{"compound": "4H-germanium", "system": "(0001) slab, 13.3 Å film, hydrogen-capped", "method": "PBE", "E_vac − E_CBM [eV]": 4.28}
{"compound": "Pb₃SnS₂Se₂", "system": "2D form", "method": "PBEsol", "remark": "doubtful", "ionization energy [eV]": 4.27}
{"compound": "hexagonal NbVC₂", "space_group": "#187", "system": "(112̄0) slab, 8.8 Å film", "method": "RPBE", "workfunction [eV]": 3.52}
{"compound": "BaSeS", "space_group": "Cc", "system": "(010) surface, 9.6 Å film", "method": "PBE+D3(BJ)", "E_vac − E_CBM [eV]": 3.09}
{"compound": "CaF2-type cobalt disilicide", "system": "(111) slab, 18.4 Å film", "method": "PBE", "D(E) averaged from about 0.2 eV below to about 0.2 eV above E_F [states/eV per atom]": 0.470}
{"compound": "Sn₂AuPd", "system": "(101̄0) slab, about 15 Å thick", "method": "PBEsol", "workfunction [eV]": 4.33}
{"compound": "MnAs", "space_group": "Pnma", "system": "(100) surface, 10.8 Å film", "method": "PBEsol", "mean distance to the closest neighbouring atom [angstrom]": 2.385, "film thickness measured between the outermost atomic centers [angstrom]": 10.73, "shortest interatomic distance d_min [angstrom]": 2.343}
{"compound": "monoclinic BiSb₃S₂Te₄", "space_group": "#8", "method": "PBE", "lattice parameter a [angstrom]": 20.93, "unit-cell parameter b [angstrom]": 4.225, "cell length c [angstrom]": 7.354, "theoretical density [g cm⁻³]": 5.917, "mean distance to the closest neighbouring atom [angstrom]": 2.883, "angle between the a and c axes of the conventional cell [degrees]": 97.51}
{"compound": "rutile SnO2", "space_group": "P42/mnm", "system": "(100) surface, 11.9 Å film", "observed": "SnO2 (rutile, P42/mnm): ionisation energy 8.5 eV", "method": "PBEsol", "ionization energy [eV]": 8.05}
{"compound": "tetragonal MgKP", "space_group": "#129", "system": "neutral potassium vacancy (VK), 24-atom cell", "method": "LDA", "remark": "doubtful", "total spin magnetic moment of the cell [Bohr magnetons]": 0.002, "largest local magnetic moment (spin contribution) [Bohr magnetons]": 0.000}
{"compound": "rhombohedral GaBAsSb", "space_group": "#160", "system": "(112̄0) slab, 5.7 Å film", "method": "LDA", "mean distance to the closest neighbouring atom [angstrom]": 2.178, "film thickness measured between the outermost atomic centers [angstrom]": 4.439, "shortest interatomic distance d_min [angstrom]": 1.999}
{"compound": "zirconium(IV) selenide", "system": "2D form", "method": "r2SCAN+rVV10", "ionization energy [eV]": 5.86}